{"compound": "Ba3SrN2F2", "space_group": "Cm", "system": "neutral Ba vacancy (VBa), 2a position, fractional coordinates 0, 0, 0, barium-rich environment", "method": "DFT (r2SCAN)", "unrelaxed formation energy [eV]": 4.32, "change of net moment [μB]": 0.0}
{"compound": "Ge4Se3S", "space_group": "P-1", "system": "Ge-site Ga (GaGe), Wyckoff site 2i, x = 0.24, y = 0.87, z = 0.38", "method": "r2SCAN+rVV10 with HSE06 band edges", "emission width at 300 K (electron capture at charge 0) [eV]": 0.31}
{"compound": "GeS", "space_group": "P4/nmm", "system": "(103) surface, ending in S over Ge and S, from the bulk band edges", "lab value": "GeS (orthorhombic layered, Pnma): ionisation energy 5.74 eV (XPS)", "method": "hybrid DFT (HSE06)", "ionization potential [eV]": 4.69}
{"compound": "La2Zr2O7", "space_group": "Fd-3m", "system": "interstitial La, in the growth that favours it most", "method": "r2SCAN with HSE06 band edges", "remark": "further charges may be stable", "formation energy with Fermi level in mid gap [eV]": 0.21}